Calculated properties

Ni5V (C2/m, #12) by r²SCAN => volume per atom 10.7 Å^3/atom
HfTe (P-6m2) by SCAN => volume per atom 22.8 Å^3/atom
Cu4AuU (F-43m, #216), +1.6% strain applied along the [001] axis by MACE-MPA-0 (machine-learned potential) (remark: not the ground state) => volume per atom 15.3 Å^3/atom
C2H3HgClN (P21/m, #11) by rev-vdW-DF2 => volume per atom 13.3 Å^3/atom
Au2B2S2TeSe (C2, #5) by rev-vdW-DF2 => volume per atom 18.8 Å^3/atom
Hg4SSe2Te (R3m), -0.75% biaxial strain in the (10-10) plane by PBEsol => volume per atom 29.3 Å^3/atom
rhombohedral graphite (C), -0.75% strain applied along the [11-20] axis by LDA => volume per atom 8.3 Å^3/atom; vs experiment: unstrained C (R-3m): volume 8.74 Å³/atom (diffraction)
ordered In0.2Ga0.8N (Cm, #8) by HSE06 => volume per atom 12.1 Å^3/atom